Simulation summary

Compound  Symmetry  Functional  Remark  Result  experiment
tetragonal yttrium sesquioxide  P42/nmc, no. 137  r2SCAN  -  calculated direct band gap 3.76 eV  Y2O3 (Ia-3): band gap 5.6 eV (approximate value)
monoclinic ScClF2  C2/m, no. 12  HSE06+D3  -  calculated direct band gap 5.76 eV; ρ 2.86 g cm⁻³; E_hull (compound itself excluded from the hull) 32 meV/atom  -
Li3TaO4  P2/c  HSE06  -  calculated direct band gap 6.32 eV; calculated SOC-corrected band gap 6.20 eV  Li3TaO4 (alloy, Fm-3m): smallest direct gap 4.95 eV (diffuse reflectance), band gap 4.65 eV
orthorhombic ordered Cd0.8Zn0.2O  Cmc21, no. 36  HSE06  -  calculated direct band gap 0.98 eV; calculated SOC-corrected band gap 0.93 eV  Cd0.8Zn0.2O (alloy, Fm-3m): optical gap 2.52 eV (film, Optical gap)
α-cristobalite germanium(IV) oxide  -  HSE06  -  calculated direct band gap 5.50 eV; ρ 3.71 g cm⁻³; E_hull (compound itself excluded from the hull) 15 meV/atom  GeO2 (phase not stated): density 4.25 g/cm³; GeO2 (rutile, P42/mnm): band gap 4.68 eV (10 K, optical absorption)
tetragonal ZnPdO2  P42/mmc, no. 131  HSE06  -  calculated direct band gap 2.54 eV; calculated SOC-corrected band gap 2.03 eV; ρ 6.92 g cm⁻³; E_hull (compound itself excluded from the hull) 41 meV/atom  -
tetragonal Ba4SmSbS4  I4/m, no. 87  HSE06  4f levels left out  calculated direct band gap 1.45 eV; calculated SOC-corrected band gap 1.29 eV  -
orthorhombic Cu2Zn5BeAl2Se4S6  C222, no. 21  HSE06  -  calculated direct band gap 2.88 eV; ρ 4.25 g cm⁻³; E_hull (compound itself excluded from the hull) 28 meV/atom  -
cubic tetraarsenic trisulfide  P213, no. 198  HSE06  -  calculated direct band gap 2.96 eV; calculated SOC-corrected band gap 2.85 eV  -
RaCo2F6  Fm-3m  HSE06  -  calculated direct band gap 5.08 eV; ρ 5.54 g cm⁻³; E_hull (compound itself excluded from the hull) 32 meV/atom  -
NaGaGeO4  R3  HSE06  -  calculated direct band gap 5.07 eV; calculated SOC-corrected band gap 5.07 eV  -
tetragonal LiSr2TcO6  I4/m, no. 87  HSE06  -  calculated direct band gap 2.29 eV; calculated SOC-corrected band gap 2.26 eV  -
Ir2BiSb5  C2/m  HSE06  -  calculated direct band gap 0.22 eV  -
Ag2MnTeO6  R3  r2SCAN+U+rVV10  -  calculated direct band gap 1.44 eV  -
triclinic NiVO3  P-1, no. 2  r2SCAN+U  -  calculated direct band gap 1.20 eV  -
TlRhO3  Pnma  HSE06  -  calculated direct band gap 0.66 eV; calculated SOC-corrected band gap 0.67 eV  -
monoclinic BaMg2CdGa2Ge2O10F2  C2, no. 5  HSE06  -  calculated direct band gap 4.78 eV; ρ 4.75 g cm⁻³; E_hull (compound itself excluded from the hull) -11 meV/atom  -
tetragonal Ni2Zr7O16  I41/amd, no. 141  r2SCAN+U  -  calculated direct band gap 1.89 eV  -
pyrochlore terbium digermanate  -  HSE06  4f levels left out  calculated direct band gap 5.29 eV; calculated SOC-corrected band gap 5.15 eV  -
ZnSnP2  P-4m2  HSE06  -  calculated direct band gap 1.35 eV  ZnSnP2 (chalcopyrite, I-42d): band gap 1.45 eV
orthorhombic Si4O7Te  Cmc21, no. 36  HSE06  -  calculated direct band gap 4.55 eV  -
tetragonal NaLuW  I-4, no. 82  r2SCAN  -  calculated direct band gap 4.17 eV  -
tetragonal AgIn3P2Te2  P-4m2, no. 115  HSE06  -  calculated direct band gap 0.73 eV  -
Cr3Sn4Sb3O20  Cmm2  HSE06  -  calculated direct band gap 3.32 eV  -